Calculated properties

compound  space group  system  method  remark  result  experiment
ZrPCl  P3m1  +2.4% biaxial strain in the (0001) plane, other dimensions held  PET-OMAD-S+D3(BJ) (machine-learned potential)  without LO-TO splitting  maximum zone-center phonon frequency (no LO-TO splitting) 339 cm-1  -
Ba2CuS3  P-6  P = 3 GPa  GGA-PBEsol  -  highest spin moment of any atom 0.000 μ_B  -
hexagonal BN  -  P = 2 GPa  WC  -  computed E_g (direct) 3.263 eV  BN (hexagonal (h-BN), P63/mmc): smallest direct gap = 6.45 eV (film, doped, 300 K, photocurrent excitation spectroscopy)
gray Se  -  -  HSE  -  computed E_g (direct) 1.808 eV  smallest direct gap = 1.95 eV (at an unstated temperature)
cubic perovskite AlBiO3  Pm-3m  -  revPBE  -  formation energy per atom -1.80 eV per atom  -
B2 AlRu  Pm-3m  -  PW91  -  K_0 205 GPa  bulk modulus = 208 GPa (polycrystal, experimental column of Table 8)
YAlO3  R-3c  +2.25% biaxial strain in the (0001) plane  HSE06@PBE  -  computed energy band gap 6.69 eV  -
InGaTe2  P6_3mc  -  PET-OMAD-S+D3(BJ) (machine-learned potential)  -  cell volume per atom 30.3 A^3/atom  -
ZrFe6Si6  Cmmm  -  GGA-PBE  doubtful  length of lattice vector a 4.898 Å; lattice parameter b 8.483 Å; c lattice constant 7.798 Å; density ρ 6.096 g/cm3; average nearest-neighbor distance 2.426 Å; minimum first-shell coordination distance d_min of Fe 2.403 Å  -
V2AgO4  I4_1/amd  spin-restricted  LDA  doubtful  DOS within ~0.4 eV of E_F 0.914 states/eV per atom  -
TaRe3S4Te4  R3m  -  GGA-PBEsol  -  cell volume per atom 21.6 A^3/atom  -
2H-SnS2  P-3m1  -  PBE+D3(BJ)  -  relative energy vs. the P63mc polymorph -1.11 meV atom⁻¹  -
MgBrI  P3m1  uniaxial [11-20] strain of +0.8%  GGA-PBE  -  computed energy band gap 3.20 eV  -
Pd4GeSi3  R3  fixed Co4GeSi3 cell  GGA-PBEsol  -  average nearest-neighbor distance 2.350 Å; avg. NN distance at the Pd site (13 neighbors) 2.543 Å  -
BaSrRu2O6  Imm2  uniaxial [010] strain of +3%  GGA-PBEsol  -  longest O bond length in the first coordination shell 2.049 Å; average transverse strain -0.770 %  -
layered LiNbO2  -  +0.5% equibiaxial strain in (11-20)  GGA-PBEsol  -  computed E_g (direct) 1.612 eV  -